Q: What does DFT-PBEsol give for VTa (space group No. 221)?
A: The bulk modulus K is 202 GPa.

Task: estimate the DFT-PBE result for beta-MgPd3 (space group Pm-3m).
Answer: N(E) within ~0.2 eV of EF 0.953 states/eV per atom and mean carrier speed at the Fermi energy 3.171 10⁵ m/s

Q: What does HSE06@PBE give for AlBN2 (space group No. 115) (under +1.5% shear between [001] and [100])?
A: The calculated band gap is 3.95 eV.

In the lab, unstrained InN (P63mc) shows a volume of 15.39 Å³/atom (diffraction).
Q: What does PET-OMAD-S (machine-learned potential) give for wurtzite indium mononitride (+1.5% equibiaxial strain in (0001))?
A: The volume is 15.8 Å^3/atom.

Task: estimate the RPBE result for VWN2 (space group No. 187).
Answer: N(E) within ~0.2 eV of EF 0.517 states/eV per atom and mean carrier speed at the Fermi energy 4.105 10⁵ m/s

Q: What does DFT-r2SCAN give for CdSr (space group No. 221)?
A: The C44 is 21.52 GPa, the orientationally averaged unscreened plasma frequency is 5.193 eV, the ⟨ρλ⟩ (orientational average) is 13.81 10⁻¹⁶ Ω m², the Poisson's ratio (Voigt–Reuss–Hill average) is 0.243, the vL (polycrystal) is 3.131 km/s and the vt (polycrystal) is 1.824 km/s.

Task: estimate the PET-OMat-S (machine-learned potential) result for CoRuSi2 (space group No. 123).
Answer: C44 87.89 GPa, Poisson's ratio (Voigt–Reuss–Hill average) 0.319, vL (polycrystal) 6.729 km/s, vt (polycrystal) 3.472 km/s and Debye temperature (elastic) 508.8 K

Task: estimate the PET-MAD-S 1.6 (machine-learned potential) result for MoAg (space group No. 67).
Answer: wavenumber of the lowest-lying optical phonon at the Brillouin zone centre (negative if imaginary) -26.43 cm-1